Simulation summary

## monoclinic NaNbN2 [#14]
r2SCAN meta-GGA results
bulk modulus B: 76 GPa

## Ba2Sc8Co3Ir5 [I4/mmm]
r2SCAN meta-GGA results
bulk modulus B: 36 GPa

## marcasite-type cobalt pernitride
r2SCAN meta-GGA results
bulk modulus B: 274 GPa
lab value: bulk modulus = 216 GPa (in situ high-pressure X-ray diffraction)

## triclinic Rb2V(PO4)2 [#2]
r2SCAN+U results
bulk modulus B: 46 GPa

## orthorhombic BaPd2Sn [#59]
r2SCAN meta-GGA results
bulk modulus B: 53 GPa

## tetragonal Mo19Si5B16 [#115]
r2SCAN meta-GGA results
bulk modulus B: 296 GPa

## GaAl3O6 [Pna21]
r2SCAN meta-GGA results
bulk modulus B: 219 GPa

## cubic MoFeGe [#216]
r2SCAN meta-GGA results
bulk modulus B: 219 GPa

## trigonal LaC3O [#164]
r2SCAN+rVV10 results
bulk modulus B: 167 GPa

## tetragonal LiThB4C4 [#128]
r2SCAN meta-GGA results
bulk modulus B: 167 GPa

## monoclinic K2Ra2BaO4 [#12]
r2SCAN meta-GGA results
bulk modulus B: 35 GPa

## cubic Zn3Sn2Ge5P6 [#217]
r2SCAN meta-GGA results
bulk modulus B: 74 GPa